{"formula": "BeZnS2", "case": "(11-20) surface slab, ~7 Å slab cut parallel to {110} of the cubic parent structure, with O occupying the outermost S sites", "xc": "HSE06", "calculated smallest direct gap [eV]": 3.841}
{"formula": "Cu2InAlTe4", "sg": "I-4", "case": "(100) surface, 15.2 Å film", "xc": "r²SCAN", "calculated smallest direct gap [eV]": 1.158}
{"formula": "LaHCl2", "sg": "R3m", "case": "sheet, 1 layer", "xc": "HISS+SOC", "calculated smallest direct gap [eV]": 6.666}
{"formula": "La2PdO2", "sg": "I4/mmm", "xc": "r²SCAN", "calculated smallest direct gap [eV]": 0.563}
{"formula": "CaHgBr2", "sg": "R-3m", "xc": "LDA", "remark": "doubtful: it relaxed to a cell whose proportions differ from the given one's by over 8%", "calculated smallest direct gap [eV]": 2.897}
{"formula": "MgZn3O4", "sg": "Cmcm", "xc": "HSE12s", "calculated smallest direct gap [eV]": 3.622, "measured": "Mg0.25Zn0.75O (alloy, wurtzite, P63mc): band gap 3.8 eV (film, 300 K, optical absorption)"}
{"formula": "InSbSe", "sg": "Cm", "case": "freestanding sheet, 2L", "xc": "mTASK", "remark": "doubtful: the run may have ended in a false, metastable or unconverged electronic or spin state", "calculated smallest direct gap [eV]": 2.065}
{"formula": "ordered Sn0.5Ge0.5Se2", "sg": "P2/m", "xc": "r2SCAN+rVV10", "calculated smallest direct gap [eV]": 0.518}
{"formula": "Na2PdH6", "sg": "Fm-3m", "case": "(111) surface, 16.7 Å film", "xc": "HSE12s", "calculated smallest direct gap [eV]": 4.172}
{"formula": "Sn4GeTe5", "sg": "R-3m", "case": "(11-20) surface, 8.8 Å film", "xc": "HISS", "remark": "doubtful", "calculated smallest direct gap [eV]": 1.021}
{"formula": "Hg2InSe", "sg": "C2/m", "case": "(110) surface, film thickness 3.9 Å", "xc": "r²SCAN", "calculated smallest direct gap [eV]": 0.978}
{"formula": "KTlCl2", "sg": "Fm-3m", "case": "(110) surface, film thickness 8.0 Å", "xc": "HSE06", "calculated smallest direct gap [eV]": 4.348}
{"formula": "Ca4AgCuN2", "sg": "Amm2", "case": "(010) surface, film thickness 3.5 Å", "xc": "HSE06", "calculated smallest direct gap [eV]": 0.619}
{"formula": "RbSbO2", "sg": "C2/c", "case": "(001) surface, 9.3 Å film", "xc": "HSE06", "calculated smallest direct gap [eV]": 3.393}
{"formula": "HfSn2PtSe8", "sg": "Cm", "xc": "HSE06+D3", "calculated smallest direct gap [eV]": 1.654}
{"formula": "KAuSe", "sg": "Cmcm", "xc": "HSEsol", "calculated smallest direct gap [eV]": 2.897}